r²SCAN run on cubic AgInBi (F4̄3m) finished: unit-cell edge length a = 6.858 angstrom, mass density = 8.887 g/cc, mean nearest-neighbor separation = 2.970 angstrom, min. internuclear distance = 2.970 angstrom
r²SCAN run on tetragonal ScHfCu (P4/nmm) finished: unit-cell edge length a = 3.164 angstrom, c-axis lattice parameter = 11.48 angstrom, mass density = 8.294 g/cc, mean nearest-neighbor separation = 2.813 angstrom, min. internuclear distance = 2.809 angstrom
PBEsol run on orthorhombic Y₂Pt₃CuGa₄ (C222), substitutional Lu impurity at the Y site, site fraction 1/6 finished: unit-cell edge length a = 5.747 angstrom, b = 5.762 angstrom, c-axis lattice parameter = 10.69 angstrom, ⟨d⟩ from the doped site to its 16 NNs = 3.238 angstrom, change in average atomic volume = -0.428 %
HSE06 run on monoclinic Ba₂VPO₇ (Cm) finished: unit-cell edge length a = 7.742 angstrom, b = 10.18 angstrom, c-axis lattice parameter = 4.990 angstrom
r²SCAN run on monoclinic Hg₃Zn₅S₈ (Pm) finished: unit-cell edge length a = 6.894 angstrom, b = 3.916 angstrom, c-axis lattice parameter = 12.92 angstrom
r2SCAN+D3(BJ) run on orthorhombic In₂S₃ (Pbam), substitutional P impurity at the S site (site 2 of 3), site fraction 1/24 finished: unit-cell edge length a = 9.447 angstrom, b = 13.24 angstrom, c-axis lattice parameter = 3.817 angstrom, ⟨d⟩ from the doped site to its 3 NNs = 2.536 angstrom, change in average atomic volume = -0.305 %
r²SCAN run on monoclinic Li₂CrCl₄ (C2/c) (remark: not the ground state) finished: unit-cell edge length a = 10.14 angstrom, b = 10.14 angstrom, c-axis lattice parameter = 7.423 angstrom
HSE06 run on cubic TiRuAl₂ (F4̄3m) finished: unit-cell edge length a = 6.091 angstrom, mass density = 5.965 g/cc, mean nearest-neighbor separation = 2.637 angstrom, mean Ru–neighbor distance (8 nearest neighbors) = 2.637 angstrom
r²SCAN run on FeSi2 (Cmce), W substituting for Fe (site 2 of 2), 1 in 8 finished: unit-cell edge length a = 9.847 angstrom, b = 7.815 angstrom, c-axis lattice parameter = 7.860 angstrom, ⟨d⟩ from the doped site to its 8 NNs = 2.507 angstrom, change in average atomic volume = 3.138 %
r²SCAN run on orthorhombic Mg₂RuH₄ (Cmcm), substitutional Na impurity at the Mg site, site fraction 1/16 finished: unit-cell edge length a = 7.012 angstrom, b = 8.441 angstrom, c-axis lattice parameter = 4.767 angstrom, ⟨d⟩ from the doped site to its 8 NNs = 2.377 angstrom, change in average atomic volume = 1.016 %
r²SCAN run on ThOs2 (Fd-3m), Fe substituting for Os, 1 in 16 finished: unit-cell edge length a = 7.684 angstrom, ⟨d⟩ from the doped site to its 6 NNs = 2.656 angstrom, change in average atomic volume = -0.410 %
r²SCAN run on rhombohedral Mg₂Cu₃Ge (R3̄m) finished: unit-cell edge length a = 5.012 angstrom, c-axis lattice parameter = 12.00 angstrom
r²SCAN run on tetragonal Y₂Co₂Zn (P4/mbm), substitutional Ag impurity at the Zn site, site fraction 1/6 finished: unit-cell edge length a = 6.800 angstrom, c-axis lattice parameter = 3.971 angstrom, ⟨d⟩ from the doped site to its 4 NNs = 2.872 angstrom, change in average atomic volume = 0.571 %
HSE06 run on orthorhombic K₇TaAs₄ (Pmn2₁) finished: unit-cell edge length a = 10.28 angstrom, b = 9.190 angstrom, c-axis lattice parameter = 8.368 angstrom [measured: a = 10.173, b = 9.155, c = 8.305 Å (diffraction, on the paper's own axes)]
r²SCAN run on monoclinic Sr₂LaTaO₆ (P2₁/c) finished: unit-cell edge length a = 5.887 angstrom, b = 6.071 angstrom, c-axis lattice parameter = 10.25 angstrom
r2SCAN+D3(BJ) run on monoclinic LiH₃NI (P2₁) finished: unit-cell edge length a = 4.515 angstrom, b = 5.908 angstrom, c-axis lattice parameter = 7.437 angstrom